First-principles data

HfTiTaNbB8 in Pmmm; PBEsol; formation enthalpy: -0.93 eV/atom
(11-20)-oriented ordered PbS0.5Se0.5 surface in R-3m, rhombohedral, 6.5 Å thick film; r²SCAN; computed bandgap energy: 0.00 eV [observed: bulk PbS0.5Se0.5 (alloy, Fm-3m): band gap = 0.33 eV (300 K)]
ordered In0.5Al0.5N in R-3m, rhombohedral; PBEsol; cell length a: 3.075 Å; lattice constant c: 15.27 Å
MgO, (001) film, thickness ≈ 8 Å, Zn substituted for the outermost Mg; PBEsol; ionisation energy: 5.02 eV
NbRu2Ti in Fm-3m, cubic; SevenNet-0 (machine-learned potential); formation enthalpy: -0.49 eV/atom
Pd2Si in P-62m; AM05; formation enthalpy: -0.79 eV/atom [observed: formation enthalpy = -240.2 kJ/mol]
orthorhombic PtSi in Pnma, (001) surface, 11.8 Å film; PET-OMat-S (machine-learned potential); surface energy: 1.38 J/m^2
(001)-oriented SZn surface in P42/mnm, tetragonal, 11.4 Å thick film; PBE; computed Eg (direct): 2.457 eV [observed: bulk SZn (zinc blende, F-43m): band gap = 3.68 eV (direct, bulk)]
(010)-oriented AlAs3GaIn3N2 surface in Cm, monoclinic, 3.9 Å thick film; PBE; E_vac − E_CBM: 3.65 eV
AlO9P3 in Cc, monoclinic; PBE; atomic volume: 12.2 Å³/atom [observed: AlO9P3 (P21/c): volume = 13.98 Å³/atom (296 K, diffraction)]
(100)-oriented Mo3Nb2 surface in C2/m, monoclinic, 6.5 Å thick film; r²SCAN; average DOS within approximately ±0.2 eV of the Fermi level: 1.119 states/eV per atom
Al8SSe3Te4, sheet; r²SCAN (remark: doubtful: the cell and its end members may not have kept one structure); E_mix (reference: Al2TeSe and Al2TeS sheets of the same type): -0.679 meV/atom